When SrSnO3 in #74 is calculated with PBEsol+D3(BJ), the computed electronic band gap is 2.03 eV. Measurements on SrSnO3 (Pnma) find an optical gap of 3.88 eV (298 K, direct allowed, undoped sample, UV-visible absorption). When B5P3As2 in #44 is calculated with PBE0@PBE, the computed electronic band gap is 2.43 eV. We ran DFT-r2SCAN on KNa2CuO2 in I4mm and found that its computed electronic band gap is 2.01 eV. We ran DFT (LDA) on BaSrHf2O6 in #123 (P4/mmm order with 33% unlike pairs) and found that its computed electronic band gap is 3.46 eV. We ran HSE06@PBE on BiSeBr in Pnma (+0.8% uniaxial strain along [100]) and found that its computed electronic band gap is 2.09 eV. In experiments on unstrained BiSeBr (Pnma), the band gap is 1.5 eV (experimental value quoted from Springer Materials). We ran DFT-HSE06 on Mn2P2S3Se3 in #146 (+1% biaxial strain in the (0001) plane) and found that its computed electronic band gap is 2.63 eV. When TiMoH in Cm (-1.6% biaxial strain in the (100) plane) is calculated with DFT-PBE, the computed electronic band gap is 0.00 eV. When TiTaSi2 in Immm (+3% biaxial strain in the (010) plane) is calculated with DFT-PBE, the computed electronic band gap is 0.00 eV.